First-principles data

| Compound | Symmetry | Case | Functional | Remark | Result | experiment |
|---|---|---|---|---|---|---|
| rhombohedral NaCsF₂ | R3̄m | - | PBE+D3(BJ) | without LO-TO splitting | ω_max(Γ) 266 cm-1 | - |
| rhombohedral Ti₂Zr₂CN₃ | R3̄m | - | DFT-LDA | - | calculated bandgap energy 0.00 eV | - |
| alpha-selenium monobromide | - | ε_biax = -0.8% in the (010) plane | HSE06@PBE | - | calculated bandgap energy 1.51 eV | - |
| α-cobalt | P6₃/mmc | ε_biax = -1.6% in the (0001) plane | PET-OMat-S (machine-learned potential) | - | mean atomic volume 10.5 Å³ per atom | unstrained Co (P63/mmc): volume = 11.08 Å³/atom (diffraction) |
| cubic InAgLi₂ | Fm3̄m | - | DFT (PBEsol) | - | elastic stiffness constant C44 43.56 GPa; VRH Poisson's ratio 0.306 | - |
| tetragonal GaAlCu₂S₄ | I4̄ | ε_biax = -2% in the (001) plane | PBE0 | - | calculated minimum direct band gap 3.194 eV | - |
| HfSiO4 | Ima2 | -1% uniaxial strain along [100] | AM05 | doubtful | mh* (harmonic average over directions) 1.957 m0 | - |
| cubic ZrHfSrPbO₆ | F4̄3m | - | DFT-LDA | doubtful | mh* (harmonic average over directions) 1.450 m0 | - |
| rock-salt lead selenide | - | - | DFT (PBEsol) | without LO-TO splitting | ω_max(Γ) 49 cm-1 | zone-centre TO phonon = 44 cm⁻¹ (300 K) |
| Na3LiI4 | P-43m | - | PW91 | without LO-TO splitting | ω_max(Γ) 255 cm-1 | - |
| tetragonal SnTiSrBaO₆ | P4₂/mmc | - | rigid-ion Morse (force field) | - | K0 160 GPa | - |
| hexagonal lithium hydride | P6₃/mmc | - | DFT (PBEsol) | without LO-TO splitting | ω_max(Γ) 1009 cm-1 | LiH (Fm-3m): highest zone-centre phonon = 592.4 cm⁻¹ |
| orthorhombic PtHfSi₂ | Pmc2₁ | ε_biax = -3.6% in the (010) plane | PET-OMat-S (machine-learned potential) | - | mean atomic volume 15.9 Å³ per atom | - |
| monoclinic Cu₂Co | C2/m | using the PtCu₂ cell parameters | DFT (PBEsol) | - | mean density of states in a window of roughly ±0.2 eV centred on EF 0.999 states/eV per atom; spin polarization P close to the Fermi level -66.26 %; largest atomic spin magnetic moment 1.777 μ_B | - |
| monoclinic YSb₃Te₆ | Cm | using the BiSb₃Te₆ cell parameters | PBE+D3(BJ) | doubtful: the gap is so narrow that the bands may be inverted | conduction-band effective mass 0.17 m0 | - |
| rhombohedral NbTaLi₂O₆ | R3 | - | DFT (PBE) | - | lattice parameter a 5.250 Å; c lattice constant 14.45 Å; crystallographic density Dx 5.541 g/cm3; mean nearest-neighbour (NN) spacing 1.960 Å; d_min(Nb–first shell) 1.901 Å; distance from Nb to its farthest first-shell neighbor 2.138 Å | - |
| trigonal VTiS₄ | P3̄m1 | using the HfVS₄ cell parameters | DFT (r2SCAN) | - | total magnetic moment per atom 0.17 Bohr magnetons per atom | - |
| BaSrHf2O6 | P4/mmm | +2% uniaxial strain along [001], other dimensions held | DFT (PBE) | - | conduction-band effective mass 0.47 m0 | - |
| rhombohedral yttrium orthoaluminate | R32 | ε_biax = -1% in the (0001) plane | PBE+D2 | - | calculated minimum direct band gap 4.552 eV | - |
| trigonal calcium zirconate | P3m1 | ε_biax = -2% in the (0001) plane | DFT-LDA | - | minimum optical phonon frequency ω_min at the Γ point (imaginary modes negative) 172.9 cm-1; ε∞ (isotropic average) 4.654; n∞ (orientational average) 2.157; optical birefringence (extraordinary minus ordinary) -0.065 | unstrained CaZrO3 (orthorhombic perovskite, Pnma): refractive index = 2.05 (at 589 nm, least principal value) |
| orthorhombic SnTeO₄ | Cmmm | under 15 GPa pressure | PBE+D3(BJ) | - | mean atomic volume 12.8 Å³ per atom | - |
| CdHgZn2S4 | Cm | - | DFT (PBE) | - | mh* (harmonic average over directions) 0.304 m0 | - |
| zinc-blende gallium arsenide | - | - | GFN1-xTB (tight binding) | - | mean atomic volume 24.1 Å³ per atom | volume = 22.59 Å³/atom (diffraction) |
| cubic AlMoWTi | F4̄3m | - | EAM (force field) | - | modulus of rigidity (Hill average) 55.73 GPa; polycrystalline Young's modulus (Hill) 149.9 GPa; elastic stiffness constant C11 207.5 GPa; elastic stiffness constant C12 137.2 GPa; elastic stiffness constant C44 75.94 GPa; VRH Poisson's ratio 0.344 | - |
| LiZnF3 | Pm-3m | - | DFT (PBE) | - | heat of formation -2.03 eV/atom | - |
| cubic RuCa₂H₆ | Fm3̄m | - | MACE-MPA-0 (machine-learned potential) | - | mean atomic volume 10.5 Å³ per atom | - |
| ScNbO4 | P-4m2 | - | GW (G0W0@LDA) | - | calculated bandgap energy 3.08 eV | ScNbO4 (monoclinic wolframite-type, P2/c): band gap = 4.8 eV (powder, UV-vis diffuse reflectance) |
| trigonal InSc₂N₃ | P3̄m1 | - | DFT (PBEsol) | - | heat of formation -1.29 eV/atom | - |
| GeBi3SbTe7 | P3m1 | at 2 GPa | rev-vdW-DF2 | - | relative volume variation -4.826 % | - |
| tetragonal GaInN₂ | P4̄m2 | - | SevenNet-l3i5 (machine-learned potential) | - | modulus of rigidity (Hill average) 65.79 GPa; polycrystalline Young's modulus (Hill) 171.8 GPa; elastic stiffness constant C11 258.4 GPa; elastic stiffness constant C12 58.17 GPa; elastic stiffness constant C13 123.1 GPa; elastic stiffness constant C33 199.8 GPa | - |
| monoclinic Ni₃CoGeSi₃ | Pm | ε_biax = +3% in the (010) plane | GFN1-xTB (tight binding) | doubtful: it relaxed to a cell whose proportions differ from the given one's by over 8% | energy relative to the unstrained structure 8.364 meV per atom; average in-plane normal stress (+ tensile, − compressive) 3.260 GPa | - |
| ZnSe | P6222 | - | hybrid DFT (HSE06) | - | calculated minimum direct band gap 1.777 eV | ZnSe (zincblende, F-43m): band gap = 2.82 eV (direct) |